r2SCAN gives CaGa6 (Pm-3m) a calculated energy band gap of 0.0 eV.
PBEsol predicts that BaCaGa4O8 (Imm2) has a V/N of 14 Å^3/atom. Experimentally, it has a volume of 14.01 Å³/atom (293 K, diffraction).
LDA gives a sheet of SnPtS2Se2 (+2% uniaxial strain in its plane, at right angles to a shortest lattice vector, other dimensions held) (remark: doubtful) an ionisation energy of 5.6 eV.
r2SCAN gives In2Al2S5O (C2) (-2% uniaxial strain along [100]) a V/N of 18 Å^3/atom.